Computed values

Sb2STe2 [C2/m], +1.5% shear strain between [010] and [100] / DFT (LDA) / computed E_gap 0.00 eV
cubic BAs [F-43m], biaxially strained by -2.4% in the (001) plane, cell otherwise fixed / GFN1-xTB (tight binding) / lowest zone-centre optic mode frequency (negative when imaginary) 749.2 cm^-1
orthorhombic ordered Zr0.25Ti0.75O2 [Cmmm], (010) in-plane biaxial strain of -0.8% / rigid-ion Morse (force field) / volume 10.9 Å³/atom
orthorhombic ordered AlSeCl0.5Br0.5 [Pmm2], (001) in-plane biaxial strain of +1.2% / PBE+D3(BJ) / d_max from Al to its first coordination shell 2.624 angstrom / perpendicular strain ε⊥ along the (001) normal -0.740 %
monoclinic ordered Zr0.5Ti0.5O2 [P21/m], (100) in-plane biaxial strain of +0.75% / DFT-PBE / computed E_gap 2.80 eV [measured: unstrained Zr0.5Ti0.5O2 (alloy, Pbcn): band gap = 3.65 eV (diffuse reflectance at room temperature)]
Pd [Fm-3m] / revTPSS / volume 14.6 Å³/atom [measured: volume = 14.71 Å³/atom (diffraction)]
defect chalcopyrite CdAl2S4, (110) in-plane biaxial strain of +1.2% / DFT-r2SCAN / elastic strain energy 1.608 meV atom⁻¹ / mean in-plane stress σ∥ (positive = tensile) 1.042 GPa
ScSb3Se2Te4 [R3m] / MACE-MPA-0+D3(BJ) (machine-learned potential) / volume 29.0 Å³/atom
orthorhombic ordered Sn0.25Si0.25Ge0.5 [Pmm2], (010) in-plane biaxial strain of -1% / DFT-PBEsol / elastic strain energy 2.352 meV atom⁻¹ / mean in-plane stress σ∥ (positive = tensile) -1.413 GPa
rock-salt SmO, at p = 3 GPa / DFT-PBE (remark: without LO-TO splitting) / ω_max(Γ) 289 cm^-1
tetragonal TiGe2 [I4/mmm] / MACE-MPA-0 (machine-learned potential) / E − E(Fddd) 141.9 meV atom⁻¹
Ti2V2Si3Ge [Pm] / PET-OMat-S (machine-learned potential) / ΔEf -0.51 eV/atom
tetragonal Ba2TiSnO6 [P4/mmm] / rigid-ion Morse (force field) / volume 13.4 Å³/atom
hexagonal Mn3Pd3AsP2 [P-6] / PET-OMat-S (machine-learned potential) / elastic constant C44 27.34 GPa / Poisson's ratio (Hill) 0.377 / longitudinal wave velocity of the polycrystalline aggregate 4.065 km s⁻¹ / S-wave velocity of the polycrystalline material 1.804 km s⁻¹ / Debye temperature ΘD from the average sound velocity 247.4 K
rhombohedral ordered Si0.5Ge0.125Sn0.375 [R3m], (0001) in-plane biaxial strain of +0.8% / DFT-PBE / volume 26.8 Å³/atom
double perovskite Ba2YTaO6 [Fm-3m], +2% strain applied along the [110] axis / DFT-PBE / volume 15.6 Å³/atom